At the r²SCAN+rVV10 level, a neutral W-site vacancy (VW) in ordered Mo<sub>0.5</sub>W<sub>0.5</sub>Se<sub>2</sub> (P-6m2) (24-atom supercell) (remark: doubtful: the moment doesn't fit the electron count, so bands are partly filled on this k-mesh) shows a theoretical gap between the highest occupied and lowest unoccupied levels of 0.000 eV.
According to rev-vdW-DF2, a sheet of PdPtSTe (R3m) (1 layer) (remark: doubtful) has a work function φ of 5.79 eV.
At the DFT-PBEsol level, PtCuAl<sub>4</sub> (11-20) (R-3m) (4.1 Å slab) shows a surface energy per unit area of 1.49 J m⁻².
According to DFT-PBEsol, the (11-20) surface of CdHgS2 (R3m) (4.2 Å film) has a theoretical band gap of 1.56 eV.
At the DFT-PBE level, hcp Zn (0001) (16.2 Å slab) shows a work function φ of 4.16 eV. In the lab, it shows a work function of 4.4 eV (single crystal, (0001) face, photoemission).
At the AM05 level, the (001) surface of Ta (Im-3m) (6.6 Å film) shows a work function φ of 3.77 eV. Experimentally, it has a work function of 4.15 eV (single crystal, (001) face).
According to DFT-PBE, Ti<sub>2</sub>Ag (110) (I4/mmm) (10.4 Å slab) has a DOS within ~0.2 eV of E<sub>F</sub> of 1.510 states/eV per atom.
At the DFT (r2SCAN) level, a neutral C vacancy (site 2 of 3) in Hf3W3C5 (Cm) (33-atom cell) shows an average outward displacement of the defect's nearest neighbors of 0.033 Å and a maximum displacement of a host atom from its unrelaxed position of 0.073 Å.
According to DFT (r2SCAN), ThBi<sub>2</sub> (100) (P4/nmm) (11.3 Å slab) has a DOS within ~0.2 eV of E<sub>F</sub> of 0.500 states/eV per atom.
At the DFT-PBE level, Al<sub>6</sub>As<sub>2</sub>PSb<sub>3</sub> (Cm) shows an atomic volume of 26.2 Å3/atom.
According to DFT-PBEsol, A7 Sb (0001) (7.3 Å slab) has a nearest-neighbor distance averaged over all atoms of 2.922 Å, a height difference between the highest and lowest nuclei in the film of 5.228 Å and a shortest nearest-neighbor distance of 2.922 Å.
At the rev-vdW-DF2 level, a sheet of BiSb5Te9 (Cm) (1 layer) shows an EA of 4.50 eV.
At the r²SCAN+D3(BJ) level, an atomically thin sheet of WMoS<sub>3</sub>Se (Cm) (N = 2 layers) shows a nearest-neighbor distance averaged over all atoms of 2.419 Å, a separation of the outermost nuclei along the surface normal of 9.585 Å and a mean layer spacing of 6.319 Å.
At the hybrid DFT (HSE06) level, an atomically thin sheet of Hf<sub>3</sub>S<sub>4</sub>Se<sub>2</sub> shows an ionization potential of 6.33 eV.
At the MS2 level, TiW<sub>4</sub>Ru<sub>5</sub> (P4/mmm) shows a DOS within ~0.4 eV of E<sub>F</sub> of 0.822 states/eV per atom.
According to DFT-PBEsol, Nb<sub>4</sub>CN<sub>3</sub> (Fmm2) has an a of 5.692 Å, a cell parameter along the b axis of 5.916 Å and a c-axis length of 10.24 Å.
According to DFT (r2SCAN), Ga substituting for Si in ZrSiC2 (R3m) (1 in 7) has an a of 3.335 Å, a c-axis length of 16.84 Å, a ⟨d⟩ from the doped site to its 4 NNs of 2.153 Å and a relative change in volume per atom of 1.248 %.
At the r²SCAN+rVV10 level, K<sub>4</sub>ZnAsP (R3m) shows a theoretical widest band gap in the vicinity of the Fermi level of 1.216 eV and a theoretical gap between the highest occupied and lowest unoccupied levels of 1.216 eV.
According to PET-OMAD-S (machine-learned potential), ordered Ge<sub>1.5</sub>Sn<sub>1.5</sub>N<sub>4</sub> (R-3m) has an atomic volume of 11.6 Å3/atom.
According to WC, La at the Y position (LaY) in C15 YRh<sub>2</sub> (25% La doping) has a DOS within ~0.4 eV of E<sub>F</sub> of 0.686 states/eV per atom.
According to WC, WN (10-10) (P6<sub>3</sub>mc) (5.0 Å slab) (remark: doubtful) has a DOS within ~0.4 eV of E<sub>F</sub> of 0.796 states/eV per atom.
According to PET-OMAD-S (machine-learned potential), SnSi<sub>2</sub>N<sub>4</sub> (P2<sub>1</sub>/m) (remark: without LO-TO splitting) has a maximum zone-center phonon frequency (no LO-TO splitting) of 998 cm-1.
At the MACE-MPA-0+D3(BJ) (machine-learned potential) level, In2TeSe (R3m) shows an E<sub>form</sub> of -0.37 eV atom⁻¹.
According to DFT-PBE, Cd<sub>3</sub>Zn<sub>3</sub>S<sub>5</sub>Te (P3m1) has an a of 4.109 Å and a c-axis length of 20.19 Å.